DFT results

Crystal	Space group	System	Theory	Remark	Result	experimental value
boron nitride	Fmm2, no. 42	-	rSCAN	doubtful: it includes the strain energy of another functional's geometry	formation energy -1.44 eV per atom	BN (phase not stated): formation enthalpy = -254.4 kJ/mol (298 K)
diamond cubic silicon(111)	Fd-3m, no. 227	H-passivated thin film, t = 12.6 Å	HSE06@PBE	-	calculated smallest direct gap 2.345 eV	bulk Si (diamond, Fd-3m): smallest direct gap = 3.4 eV (approximate)
CsO₃Cl(100)	Pmn2₁, no. 31	9.8-Å-thick slab	HSE06@PBE	-	electron affinity 0.84 eV	-
Ga₂AlPAs₂(11-20)	P3m1, no. 156	6.0-Å-thick slab	DFT (PBEsol)	-	calculated band gap 0.27 eV	-
LaPtGe	I41md	(110) surface, 7.5 Å film	r²SCAN+SOC	-	density of states within about 0.2 eV of the Fermi level 0.667 states/eV per atom	-
BAlN2	P-4m2	under -1% of biaxial strain in the (001) plane (on the ordered crystal's own axes)	DFT (PBEsol)	-	lattice constant a 2.769 Å; lattice constant c 4.152 Å	-
Th₂SeS₅	Pm, no. 6	2D form, 2-layer-thick film	r²SCAN+D3(BJ)	-	mean distance to the nearest neighbour 2.507 Å; height between the outermost atoms 15.72 Å; mean spacing of the layers 9.301 Å	-
B20 nickel monosilicide	P2₁3, no. 198	Al-for-Ni substitution, x_Al = 6.25%	DFT (PBEsol)	-	density of states within about 0.4 eV of the Fermi level 0.412 states/eV per atom	-
MgCd₂TeS₂	Cc, no. 9	-	r2SCAN meta-GGA	-	density 4.453 g/cm³; mean distance to the nearest neighbour 2.549 Å; lattice constant a 7.365 Å; lattice constant b 12.85 Å; lattice constant c 7.354 Å; β of the conventional cell 109.2 °	-
Li3Ga2	R-3m	-	DFT (PBEsol)	-	volume 15.0 Å³ per atom	volume = 15.30 Å³/atom (diffraction)
Fe₃Ni₂(001)	C2/m, no. 12	5.5-Å-thick slab	DFT (PBE)	-	work function 4.59 eV	-
Mg2ZnO3	P-3m1	(10-10) surface, 10.4 Å film	PET-MAD-S 1.6 (machine-learned potential)	-	surface energy 2.85 J/m²	-